Calculated properties

| Crystal | Symmetry | Case | Method | Atomic volume [A^3/atom] | lab value |
|---|---|---|---|---|---|
| Si7C | Pm | +2% biaxial strain in the (100) plane | GFN1-xTB (tight binding) | 19.5 | - |
| KBiCl6 | R-3m | - | PET-OMat-S (machine-learned potential) | 35.7 | - |
| Rh3PtCu4 intermetallic | P2/m | - | MACE-MPA-0 (machine-learned potential) | 13.5 | - |
| NbNiSi3 (niobium nickel silicide) | Cmmm | +0.8% uniaxial strain parallel to [001] | HSE | 14.1 | - |
| Fe2Mn intermetallic | C2/m | +1.5% uniaxial strain parallel to [010] | GGA-PBEsol | 10.4 | - |
| Ni3Co | P63/mmc | +2.4% biaxial strain in the (0001) plane | GGA-PBEsol | 10.7 | - |
| C16H10HgN4S4 | C2 | at 2 GPa | r2SCAN+D3(BJ) | 10.9 | C16H10HgN4S4 (C2) at ambient pressure: volume 12.51 Å³/atom (105 K, diffraction) |
| Rb2Al2Se3S | P1 | at 1 GPa | MACE-MPA-0 (machine-learned potential) | 30.1 | - |